When orthorhombic Hf1 O6 Pb2 Ti1 in Pmm2 is calculated with LDA, the mean distance to the nearest neighbour is 2.023 Å, the lattice constant a is 3.979 Å, the lattice constant b is 7.866 Å and the lattice constant c is 4.152 Å.

When CSi3O8 in C2/m is calculated with LDA, the mean electronic relative permittivity is 4.209 and the long-wavelength refractive index (mean over directions) is 2.052.

When monoclinic C7 Hf5 Zr2 in C2/m is calculated with PBEsol, the shortest distance from Zr to its first shell of neighbours is 2.322 Å and the longest distance from Zr to its first shell of neighbours is 2.330 Å.

When B2PN in P-4m2 (-2.4% biaxial strain in the (001) plane) is calculated with GFN1-xTB (tight binding) (remark: without LO-TO splitting), the highest zone-center phonon frequency is 920 cm⁻¹.

We ran SevenNet-0+D3(BJ) (machine-learned potential) on rhombohedral Hf2 S6 Zr1 in R-3 ((0001) biaxial strain, ε = -1%) (remark: without LO-TO splitting) and found that its highest zone-center phonon frequency is 340 cm⁻¹.

When rhombohedral Al1 Co1 in R-3m (ordered R-3m structure) is calculated with LDA, the net magnetic moment is 0.40 μB per atom.

When ReRh in P4/mmm (+1% uniaxial strain along [110]) is calculated with vdW-DF-C09, the density of states within about 0.2 eV of the Fermi level is 0.938 states/eV per atom, the mean Fermi velocity is 5.182 10⁵ m/s, the energy relative to the unstrained cell is 1.654 meV/atom and the uniaxial stress, positive in tension is 3.614 GPa.

When orthorhombic Ge2 Ti1 V1 in Pmmm (at 1.5 GPa) is calculated with PBEsol, the theoretical band gap is 0.00 eV.

We ran PBE on trigonal Cs2 F6 Fe1 Li1 in P-3m1 and found that its net magnetic moment is 0.50 μB per atom.

When AlGaP2 in P-4m2 (-1% biaxial strain in the (001) plane) is calculated with PBEsol, the lattice constant a is 3.821 Å, the lattice constant c is 16.50 Å, the density is 3.282 g/cm³, the mean distance to the nearest neighbour is 2.353 Å, the shortest distance from P to its first shell of neighbours is 2.348 Å and the longest distance from P to its first shell of neighbours is 2.359 Å.

We ran LDA on monoclinic ordered MoSe1.25S0.75 in Cm (-1% [010] uniaxial strain) and found that its volume is 18.6 Å³ per atom.

We ran PBEsol on orthorhombic Cr1 Fe2 in Fmmm ((001) biaxial strain, ε = +1%) and found that its lattice constant a is 2.888 Å, its lattice constant b is 3.907 Å, its lattice constant c is 11.68 Å, its density is 8.248 g/cm³, its mean distance to the nearest neighbour is 2.420 Å and its shortest distance from Cr to its first shell of neighbours is 2.420 Å.

We ran HSE06 on tetragonal Ba1 Mo1 O8 Sr1 W1 in I-4 and found that its theoretical smallest direct gap is 5.582 eV.

We ran PBEsol on tetragonal ordered Zr0.5Ti0.5Cu in P4mm and found that its net magnetic moment is 0.24 μB per atom.

We ran LDA on rhombohedral Bi1 S1 Sb1 Te2 in R3m and found that its elastic constant C13 is 42.37 GPa, its elastic constant C33 is 75.98 GPa, its elastic constant C44 is 50.89 GPa and its Poisson's ratio (Hill average) is 0.266.

We ran PBEsol on orthorhombic Hf1 O9 Pb3 Sn2 in Cmmm (constrained to the Pb3HfTi2O9 lattice) (remark: doubtful) and found that its mean electron effective mass is 0.27 electron masses.

When a free-standing 2D crystal of Mo1 S6 Ti1 W1 (in-plane uniaxial ε = -1%, ⊥ shortest lattice translation) is calculated with PBE, the ionization potential is 6.12 eV.

We ran PBEsol on trigonal As1 Ga1 P1 Tl1 in P3m1 (-2% [0001] uniaxial strain) (remark: doubtful) and found that its density of states within about 0.2 eV of the Fermi level is 0.043 states/eV per atom.

We ran MACE-MPA-0 (machine-learned potential) on tetragonal Ge1 Hf1 Se8 Si1 Zr1 in I-4 and found that its shear modulus (Hill average) is 15.97 GPa, its Young's modulus (Hill average) is 44.08 GPa, its elastic constant C11 is 96.11 GPa, its elastic constant C12 is 45.65 GPa, its elastic constant C13 is 46.70 GPa and its elastic constant C33 is 83.20 GPa.

When FePd2Pt in Fmmm (spins alternating (100) planes) is calculated with BLYP (remark: doubtful: it includes the strain energy of another functional's geometry), the energy relative to the ferromagnetic start is 70.22 meV per Fe atom.

We ran PBE on trigonal Te and found that its shear modulus (Hill average) is 14.73 GPa, its Young's modulus (Hill average) is 35.78 GPa, its elastic constant C11 is 28.94 GPa, its elastic constant C12 is 6.89 GPa and its elastic constant C13 is 19.96 GPa. As measured, it has a shear modulus of 16 GPa (trigonal), a Young's modulus of 41.369 GPa, a C11 of 33 GPa, a C12 of 8 GPa and a C13 of 26 GPa.

When monoclinic Nb3 Pt4 Si4 W1 in Pm is calculated with PBEsol, the volume is 14.8 Å³ per atom.

We ran PET-OMat-S (machine-learned potential) on α-NaOH in Cmcm (under biaxial strain of +4.5% in the (001) plane, other dimensions fixed) and found that its energy relative to the unstrained cell is 7.426 meV/atom and its mean in-plane stress, positive in tension is 2.078 GPa.

We ran MACE-MPA-0 (machine-learned potential) on KLaHfTiO6 in Pmm2 (+2.4% biaxial strain in the (100) plane) and found that its volume is 13.8 Å³ per atom.

We ran PBEsol on trigonal O8 Pb1 Si1 Ti2 in P3m1 (at 4 GPa) (remark: doubtful) and found that its hole mass (harmonic mean over directions) is 2.515 m_e.

When K2CuF4 in Fmmm is calculated with PBEsol (remark: not the ground state), the formation energy is -2.25 eV per atom.

We ran PBE on tetragonal O9 Sr3 Ti2 Zr1 in P4/mmm ((001) biaxial strain, ε = +1.6%) and found that its lattice constant a is 4.101 Å, its lattice constant c is 11.91 Å, its density is 4.923 g/cm³, its mean distance to the nearest neighbour is 2.154 Å, its shortest distance from O to its first shell of neighbours is 1.911 Å and its longest distance from O to its first shell of neighbours is 2.110 Å.

When tetragonal Al8 Zr1 in I4/mmm is calculated with LDA, the density of states within about 0.2 eV of the Fermi level is 0.485 states/eV per atom.

When trigonal Ge2 Se2 Sn1 Te1 in P3m1 (-0.75% [11-20] uniaxial strain) is calculated with PBE, the energy relative to the unstrained cell is 0.292 meV/atom and the uniaxial stress, positive in tension is -0.440 GPa.

We ran PBE on monoclinic ordered Sn0.25Si0.75 in C2 and found that its formation energy is 0.25 eV per atom.

When Fe3CoPt4 in C2/m (+1% uniaxial strain along [001]) is calculated with PET-OMat-S (machine-learned potential), the energy relative to the unstrained cell is 1.096 meV/atom and the uniaxial stress, positive in tension is 2.481 GPa.

When orthorhombic As1 Co4 Sb3 Sr2 in Amm2 is calculated with PBE, the net magnetic moment is 0.32 μB per atom.